DFT results

With DFT (r2SCAN), we obtain for Ba2Bi3 (Immm) (-1% biaxial strain in the (001) plane) a lowest zone-centre optic mode frequency (negative when imaginary) of 40.69 1/cm.
With PET-OMAD-S (machine-learned potential), we obtain for CuAlS$_2$ (C2, monoclinic) a lowest zone-centre optic mode frequency (negative when imaginary) of 36.50 1/cm.
Calculations on HgBe3S2Se2 (Cmm2) with DFT (r2SCAN) (remark: doubtful) yield a directional harmonic mean hole mass ⟨1/m$_h$*⟩⁻¹ of 0.461 mₑ.
Calculations on SrCaSc$_2$P$_2$O$_2$ (Pm, monoclinic) with hybrid DFT (HSE06) yield an average volume per atom of 22.7 Å3/atom.
Calculations on BaAgAsSe$_3$ (P2$_1$/m, monoclinic) with r2SCAN0 yield a calculated direct band gap of 1.685 eV.
With DFT-PBEsol, we obtain for TiAu$_2$Zn (Fm$\bar{3}$m, cubic) an E$_f$ of -0.38 eV atom⁻¹.
Calculations on LuScInF7 (Amm2) with BEEF-vdW (remark: doubtful: it includes the strain energy of another functional's geometry) yield an E$_f$ of -3.64 eV atom⁻¹.
With BLYP, we obtain for Mg$_3$Zn$_2$Se$_2$Te$_3$ (R3m, rhombohedral) (+3% equibiaxial strain in (10$\bar{1}$0), other strain components zero) a strain energy per atom of 14.09 meV/atom and a half-trace of the in-plane stress tensor (compression negative) of 2.197 GPa.
Calculations on BaLa$_2$ZrO$_6$ (R3, rhombohedral) with DFT-PBEsol yield a calculated density of 6.027 g/cc, an average nearest-neighbour interatomic distance of 2.213 Å, a cell parameter a of 6.076 Å, a c-axis length of 15.57 Å and a mean distance between the barium site and the 6 closest atoms of 2.698 Å.
Measurements on MgP4 (CdP4 type, P21/c) at ambient pressure find a density of 2.56 g/cm³ (powder, directly measured density). Measurements on MgP4 (P21/c) find a = 5.144, b = 5.085, c = 7.526 Å (on the paper's own axes). Calculations on MgP$_4$ (P2$_1$/c, monoclinic) (under 10 GPa) with DFT (r2SCAN) yield a cell parameter a of 4.927 Å, a cell length b of 4.894 Å, a c-axis length of 7.311 Å, a calculated density of 2.832 g/cc, an average nearest-neighbour interatomic distance of 2.212 Å and a minimum first-shell distance around Mg of 2.511 Å.
With GW (G₀W₀@PBE), we obtain for Li$_7$TaO$_6$ (R3, rhombohedral) (-2.4% uniaxial deformation along [0001]) a calculated energy gap of 6.63 eV.
As measured, Al2O3 (α, R-3c) has a band gap of 8.7 eV (single crystal). Calculations on Al$_2$O$_3$ (R$\bar{3}$, rhombohedral) with DFT-PBEsol yield a calculated energy gap of 5.81 eV.